Computed values

crystal & space group & case & measured & theory & remark & theoretical band gap [eV] \\
\hline
In4Hf2PbO12 & P1 & - & - & MGGAC & - & 2.31 \\
hexagonal beryllium nitride & #194 & +1.5% (0001) biaxial strain & Be3N2 (Ia-3): band gap = 3.8 eV (film, ellipsometry) & DD-r2SCANH & - & 5.57 \\
AlSiO3 & P-31m & +1% biaxial strain in the (0001) plane & - & QSGW & - & 8.99 \\
tetragonal NaCu₂SbS₄ & #121 & - & - & SCAN0 & - & 2.17 \\
orthorhombic AlGaSSe₂ & #25 & - & - & optB88-vdW & - & 1.99 \\
Rb2GeBr2I2 & I4/mmm & - & - & WC & - & 1.03 \\
cubic Ba₂PtNiS₆ & #225 & under 2 GPa pressure & - & HSE & - & 0.00 \\
rhombohedral HfO₃ & #166 & - & - & r²SCAN & - & 0.00 \\
cubic helium & #225 & - & - & HSE06+D3 & - & 20.48 \\
rhombohedral cadmium aluminate & #160 & - & - & r²SCAN & - & 2.63 \\
tetragonal La₂Ru₂SnSi & #99 & - & - & HSE & - & 0.00 \\
tetragonal CaLiBi & #129 & - & - & HSE03 & - & 1.15 \\
orthorhombic MnFeCo₃Ni₃ & #66 & -2% (001) biaxial strain & - & HSE & - & 0.00 \\
TeO3 & R-3c & - & band gap = 3.25 eV (VF3-type rhombohedral (phase I, beta-TeO3), powder) & HSE & - & 3.01 \\
4H-silicon carbide & - & strained +3% in shear between [11̄00] and [112̄0] & unstrained SiC (4H, P63mc): band gap = 3.25 eV (indirect) & BLYP & - & 2.29 \\
tetragonal FeIr₃Ga₂ & #123 & +2% equibiaxial strain in (110), other strain components zero & - & GGA-PBEsol & - & 0.00 \\
trigonal In₄Ga₂P₅As & #156 & under uniaxial strain of +4.5% in the [11̄00] direction & - & r2SCANh & - & 0.74 \\
kesterite-type CZGS & - & - & band gap = 2.25 eV (single crystal, spectroscopic ellipsometry at room temperature) & HSE & - & 1.92 \\
orthorhombic C₆H₅I₂N & #19 & +1% (010) biaxial strain & - & PBEsol+D3 & - & 2.86 \\
monoclinic Ti₄Pd₃Au & #6 & - & - & HSE & - & 0.00 \\
hawleyite (cadmium(II) sulfide) & - & strained +0.75% in shear between [110] and [001] & unstrained CdS (sphalerite, F-43m): band gap = 2.42 eV (298 K) & HSE & - & 2.08 \\
monoclinic Nb₂WSiGe₅ & #5 & - & - & HSE & - & 0.00 \\
hexagonal Sc₃P₂Bi & #194 & - & - & WC & - & 0.00 \\
hexagonal BaPd₅ & #191 & - & - & GGA-PBEsol & - & 0.00 \\
orthorhombic POI₃ & #31 & - & - & HSE06+D3 & doubtful: the cell may not be fully relaxed & 3.19 \\
trigonal MgPb₃Sn₂S₆ & #156 & at the lattice parameters of MgPb₃Sn₂Se₆ & - & PBE0 & - & 1.94 \\
trigonal Mg₃Cd₃S₄Se₂ & #156 & -3% (0001) biaxial strain & - & M08-HX & - & 4.40 \\
triclinic MnSnF₆ & #2 & - & - & HSE & - & 4.10 \\
tetragonal TiRh & - & -1% (001) biaxial strain & unstrained TiRh (phase not stated): band gap = 0 eV (a metal, no gap) & GW (G₀W₀@PBEsol) & - & 0.00 \\
RuSe2 & P63/mmc & - & RuSe2 (Pa-3): band gap = 0.76 eV (single crystal, optical absorption) & HSE & - & 0.00 \\
hexagonal Pd₂BiTe & #187 & under uniaxial strain of +2.4% in the [11̄00] direction & - & HISS & - & 0.00 \\
rhombohedral La₂PdCuO₆ & #148 & - & - & vdW-DF-C09 & - & 0.00 \\